First-principles data

Q: What does AM05 give for AgRu (R-3m)?
A: The density of states within about 0.2 eV of the Fermi energy is 1.291 states/eV per atom, the mean Fermi speed is 3.730 10⁵ m/s and the energy difference ΔE with respect to the P4/mmm phase is -109.5 meV/atom.

Q: What does rVV10 give for Ru₂RhCo₄Ni (P4/mmm, No. 123)?
A: The density of states within about 0.2 eV of the Fermi energy is 1.528 states/eV per atom, the spin polarisation near the Fermi level is -12.16 % and the highest spin moment of any atom is 1.067 μB.

Task: estimate the rev-vdW-DF2 result for AgF₂ (silver(II) fluoride) (Immm, No. 71) (+3% equibiaxial strain in (010)).
Answer: density of states within about 0.2 eV of the Fermi energy 0.640 states/eV per atom, mean Fermi speed 1.923 10⁵ m/s, E(ε) − E(0) 8.700 meV/atom and mean biaxial stress (tension positive) 3.251 GPa

Q: What does DFT (PBEsol) give for La₃PbN₂ (I4/mmm, No. 139)?
A: The density of states within about 0.2 eV of the Fermi energy is 0.592 states/eV per atom.

Task: estimate the HSE06 hybrid DFT result for ZrNb₂Pt (Ama2, No. 40) (external pressure of 6 GPa).
Answer: density of states within about 0.2 eV of the Fermi energy 0.416 states/eV per atom

Q: What does r2SCAN meta-GGA give for MoNbRu₄Co₂ (Pmm2, No. 25)?
A: The density of states within about 0.2 eV of the Fermi energy is 0.888 states/eV per atom.

Task: estimate the r2SCAN meta-GGA result for Sc₂GaSb (Cmcm, No. 63).
Answer: density of states within about 0.2 eV of the Fermi energy 0.425 states/eV per atom

Task: estimate the LDA (VWN) result for Zr₅Ni₄Al (P4/m, No. 83) (uniaxial strain ε = +1.6% along [110]).
Answer: density of states within about 0.2 eV of the Fermi energy 0.716 states/eV per atom

Task: estimate the DFT (PBEsol) result for ordered Ba₀.₇₅Sr₀.₂₅Mg (P4/mmm, No. 123) (uniaxial strain ε = +1.5% along [001]).
Answer: density of states within about 0.2 eV of the Fermi energy 0.852 states/eV per atom and uniaxial tensile stress (negative in compression) 0.072 GPa

Task: estimate the BEEF-vdW result for niobium gallium carbide MAX phase (uniaxial strain ε = +1% along [0001]).
Answer: density of states within about 0.2 eV of the Fermi energy 0.446 states/eV per atom, E(ε) − E(0) 0.876 meV/atom and uniaxial tensile stress (negative in compression) 1.925 GPa

Q: What does DFT-LDA give for La₂Ir₃PdSi₄ (P4̄m2, No. 115)?
A: The density of states within about 0.2 eV of the Fermi energy is 0.614 states/eV per atom.

Task: estimate the HSE06 hybrid DFT result for Rh2CoAl4 (P4/mmm).
Answer: density of states within about 0.2 eV of the Fermi energy 0.297 states/eV per atom, G_Hill 81.81 GPa, Young's modulus (Voigt–Reuss–Hill average) 211.8 GPa, elastic stiffness coefficient c11 302.5 GPa, elastic stiffness coefficient c12 91.91 GPa and elastic stiffness coefficient c13 115.7 GPa

Task: estimate the DFT (PBEsol) result for MnFe3Co3Pt (P4mm) (-3% biaxial strain in the (001) plane, other dimensions held) (remark: not the ground state).
Answer: density of states within about 0.2 eV of the Fermi energy 1.324 states/eV per atom, spin polarisation near the Fermi level 26.13 %, highest spin moment of any atom 2.637 μB, magnetocrystalline anisotropy per atom (positive favours an easy axis over an easy plane) 0.289 meV/atom, magnetocrystalline anisotropy energy density (positive for an easy axis) 4.241 MJ/m³ and orbital magnetic moment of the most magnetic element 0.098 μB

Task: estimate the r2SCAN meta-GGA result for Y4CdAuZn2 (Pmm2).
Answer: density of states within about 0.2 eV of the Fermi energy 0.720 states/eV per atom

Q: What does r²SCAN+D3(BJ) give for BaIr2Ga5 (Immm)?
A: The density of states within about 0.2 eV of the Fermi energy is 0.401 states/eV per atom.

Task: estimate the WC result for YHfFe₂CGe₂ (Cm, No. 8) (external pressure of 7.5 GPa).
Answer: density of states within about 0.2 eV of the Fermi energy 0.504 states/eV per atom

Q: What does WC give for TaNb₂N₃ (Immm, No. 71) (external pressure of 6 GPa)?
A: The density of states within about 0.2 eV of the Fermi energy is 0.451 states/eV per atom.

Q: What does TASK give for Sc₂CuC₂ (C2/m, No. 12)?
A: The density of states within about 0.2 eV of the Fermi energy is 0.265 states/eV per atom.

Task: estimate the DFT-LDA result for Cr8Pt (I4/mmm).
Answer: density of states within about 0.2 eV of the Fermi energy 1.107 states/eV per atom

Task: estimate the MS-PBEl result for Pd₃In₂Sn₃ (R3̄m, No. 166) (external pressure of 20 GPa).
Answer: density of states within about 0.2 eV of the Fermi energy 0.351 states/eV per atom

Task: estimate the DFT (PBEsol) result for Fe₄IrRhSi₂ (P4̄m2, No. 115).
Answer: density of states within about 0.2 eV of the Fermi energy 0.487 states/eV per atom, spin polarisation near the Fermi level -8.89 %, highest spin moment of any atom 2.761 μB and orbital magnetic moment of the most magnetic element 0.040 μB

Task: estimate the BLYP result for Y₃AgPd₂Si₂Ge (Amm2, No. 38).
Answer: density of states within about 0.2 eV of the Fermi energy 0.561 states/eV per atom

Task: estimate the r2SCAN meta-GGA result for Fe₅Si (P6̄2m, No. 189).
Answer: density of states within about 0.2 eV of the Fermi energy 0.903 states/eV per atom, spin polarisation near the Fermi level -52.45 % and highest spin moment of any atom 2.431 μB

Task: estimate the PBEsol+SOC result for DyFe₃B₂ (P6/mmm, No. 191) (applied [112̄0]–[0001] shear of +6.75%).
Answer: density of states within about 0.2 eV of the Fermi energy 1.476 states/eV per atom, highest spin moment of any atom 4.607 μB and maximum absolute local orbital moment 2.331 μB

Task: estimate the MS0 result for Sc2Rh4Cu2B (I4/mmm).
Answer: density of states within about 0.2 eV of the Fermi energy 0.298 states/eV per atom

Q: What does v2-sregTM give for Mn₃AlTe₆ (Pm, No. 6) (external pressure of 1.5 GPa)?
A: The density of states within about 0.2 eV of the Fermi energy is 0.398 states/eV per atom, the spin polarisation near the Fermi level is 33.86 % and the highest spin moment of any atom is 3.528 μB.

Q: What does DFT (PBEsol) give for Ti₃In (I4/mmm, No. 139)?
A: The density of states within about 0.2 eV of the Fermi energy is 0.953 states/eV per atom and the mean Fermi speed is 2.450 10⁵ m/s.

Q: What does HSE06 hybrid DFT give for Zr₂TaS₆ (C2/m, No. 12)?
A: The density of states within about 0.2 eV of the Fermi energy is 0.241 states/eV per atom.

Task: estimate the LAK result for L12 Mn3Ge (Pm-3m) (+0.8% biaxial strain in the (111) plane).
Answer: density of states within about 0.2 eV of the Fermi energy 0.862 states/eV per atom, mean Fermi speed 3.164 10⁵ m/s, spin polarisation near the Fermi level -23.40 % and highest spin moment of any atom 3.386 μB
When unstrained Mn3Ge (Pm-3m) is measured, the ordered moment is 0.87 μB (powder, for Mn, saturation magnetisation per Mn).

Q: What does DFT-LDA give for CaLaIrZn (Amm2, No. 38)?
A: The density of states within about 0.2 eV of the Fermi energy is 0.698 states/eV per atom and the mean Fermi speed is 3.431 10⁵ m/s.

Task: estimate the EV93 result for Co₂AgPd (P2₁/m, No. 11) (same cell size and shape as Co₂NiPd).
Answer: density of states within about 0.2 eV of the Fermi energy 0.696 states/eV per atom, spin polarisation near the Fermi level -63.66 % and highest spin moment of any atom 1.762 μB

Q: What does r²SCAN+D3(BJ) give for NbZnI₄ (C2/m, No. 12) (same cell size and shape as NbCdI₄)?
A: The density of states within about 0.2 eV of the Fermi energy is 0.768 states/eV per atom.